DFT results

r2SCAN meta-GGA run on Ta2VTiHfC5 (No. 6), +0.8% isotropic strain within the (001) plane finished: lattice parameter a = 5.469 Å, lattice constant b = 3.156 Å, unit cell dimension c = 12.77 Å, density = 10.65 g/cm³, average nearest-neighbor distance ⟨dNN⟩ = 2.174 Å, min. V–1NN distance = 2.036 Å
DFT-LDA run on Na2HCl (P4/mmm) finished: bulk modulus B = 29 GPa
r2SCAN+D3(BJ) run on C10H10Cl4N2Pt (No. 12) (remark: without LO-TO splitting) finished: highest-frequency Γ mode without LO–TO splitting = 3251 1/cm
DFT (PBEsol) run on ZnAg3 (No. 221) (remark: without LO-TO splitting) finished: highest-frequency Γ mode without LO–TO splitting = 179 1/cm
r2SCAN+D3(BJ) run on C14H16Cl2N2O6 (P-1), at 1 GPa finished: lattice parameter a = 4.874 Å, lattice constant b = 6.895 Å, unit cell dimension c = 11.55 Å, density = 1.786 g/cm³, average nearest-neighbor distance ⟨dNN⟩ = 1.161 Å, min. H–1NN distance = 1.019 Å; vs expt.: C14H16Cl2N2O6 (P-1): a = 4.966, b = 7.477, c = 11.845 Å (single crystal, 180 K, single-crystal X-ray diffraction, on the paper's own axes)
PET-OMat-S (machine-learned potential) run on zinc-blende Si0.5Sn0.5, +1.5% isotropic strain within the (111) plane finished: wavenumber of the lowest-lying optical phonon at the Brillouin zone centre (negative if imaginary) = 324.7 1/cm
DFT-LDA run on InGdS2 (No. 166) finished: calculated electronic band gap = 0.18 eV
r2SCAN meta-GGA run on SnZnCl6 (No. 147) finished: E_f = -1.12 eV atom⁻¹
r2SCAN meta-GGA run on InZnNi6 (No. 187), AFM stacking of FM (0001) layers finished: density = 9.258 g/cm³, average nearest-neighbor distance ⟨dNN⟩ = 2.495 Å
r2SCAN meta-GGA run on Li2AgF3 (P-3m1), at 6 GPa finished: median optical transition energy = 10.01 eV
SCAN run on ordered Ga0.625Al0.375Te0.125Se0.875 (No. 156), -1.5% isotropic strain within the (0001) plane finished: directionally averaged hole effective mass (harmonic mean) = 0.258 m_e
PET-OMat-S (machine-learned potential) run on AlLiSiGeO6 (No. 3), +1% isotropic strain within the (010) plane finished: energy difference ΔE with respect to the unstrained lattice = 0.965 meV/atom, mean in-plane stress σ∥ (positive = tensile) = 1.116 GPa
PBEsol+DMFT run on NiPt4Co2Ru (No. 10) finished: largest screened d-shell local moment in the paramagnetic phase = 1.236 μB, largest instantaneous d-shell magnetic moment = 1.783 μB, quasiparticle mass enhancement factor m*/mb = 2.232
PET-OMat-S (machine-learned potential) run on CoNbScSi2 (No. 12) finished: volume per atom = 15.0 Å3/atom
HSE12s run on C4OS5 (No. 7) finished: calculated direct gap Eg,dir = 2.411 eV, directionally averaged hole effective mass (harmonic mean) = 1.950 m_e
HSE06 hybrid DFT run on K2GeBr6 (No. 87) finished: lattice parameter a = 7.338 Å, unit cell dimension c = 10.88 Å, density = 3.574 g/cm³, average nearest-neighbor distance ⟨dNN⟩ = 2.704 Å